Simulation summary

compound & space group & theory & result & experimental value \\
\hline
Ba$_2$Sr$_2$Pt & P4/mmm & r2SCAN & reflectance (450 nm) 24 %; reflectance (550 nm) 58 %; reflectance (633 nm) 66 %; reflectance (650 nm) 65 % & - \\
EuIrAgH$_6$ & F-43m & r2SCAN & mean electron mass 0.53 electron masses & - \\
ZrIrSn & P-62m & r2SCAN & volume 19.3 Å³ per atom & volume 18.88 Å³/atom (diffraction) \\
CdGa2Br6 & C2/c & r2SCAN with spin–orbit coupling & valence spin splitting 0.00 meV; valence spin splitting coefficient α 0.00 eV Å; conduction spin splitting 0.00 meV; conduction spin splitting coefficient α 0.00 eV Å & - \\
YZr5 & Amm2 & r2SCAN & energy of formation 0.06 eV per atom & - \\
PaCo5P2 & Immm & r2SCAN & mean Bader basin volume (Pa) 18.3 Å³; mean Bader basin volume (Co) 10.9 Å³; mean Bader basin volume (P) 12.8 Å³ & - \\
CaMn$_8$O$_{16}$ & Pc & r2SCAN+U & theoretical band gap 0.59 eV & - \\
ZrNi$_{15}$Ge$_4$ & P4/mmm & r2SCAN & plasma frequency 1.76 eV; rms Fermi velocity 1.57 ×10⁵ m/s; resistivity times mean free path 29.2 ×10⁻¹⁶ Ω m²; lowest plasma frequency 1.25 eV; highest plasma frequency 1.97 eV; resistivity times mean free path along best axis 24.7 ×10⁻¹⁶ Ω m² & - \\